YZnAsO (P4/nmm): theory against experiment

### Lattice constant a
| source | value | notes |
|---|---|---|
| expt. | 3.942 Å | single crystal, single-crystal X-ray diffraction |
| expt. | 3.943 Å | powder |
| GGA-PBE | 3.965 Å | calculated |
| GGA-PBEsol | 3.91 Å | calculated |
| r²SCAN | 3.94 Å | calculated |

### Lattice constant c
| source | value | notes |
|---|---|---|
| expt. | 8.84 Å | single crystal, single-crystal X-ray diffraction |
| expt. | 8.843 Å | powder |
| r²SCAN | 8.881 Å | calculated |
| GGA-PBEsol | 8.763 Å | calculated |
| GGA-PBE | 8.938 Å | calculated |

### Band gap
| source | value | notes |
|---|---|---|
| expt. | 1.9 eV | optical |
| HSE06@PBE | 1.90 eV | calculated |
| M06-HF | 6.16 eV | calculated |
| r2SCAN+rVV10 | 1.59 eV | calculated |
| DD-PBE0 | 1.78 eV | calculated |
| mBJ | 1.84 eV | calculated |
| GW (G0W0 from HSE06) | 1.99 eV | calculated |
| DFT-LDA | 1.16 eV | calculated |
| r²SCAN | 1.61 eV | calculated |
| GGA-PBEsol | 1.16 eV | calculated |
| HSE | 1.81 eV | calculated |
| GGA-PBE | 1.21 eV | calculated |
| DD-r2SCANH with spin-orbit coupling | 2.01 eV | calculated |
| evGW0@r2SCAN | 1.91 eV | calculated |
| WC+SOC | 1.04 eV | calculated |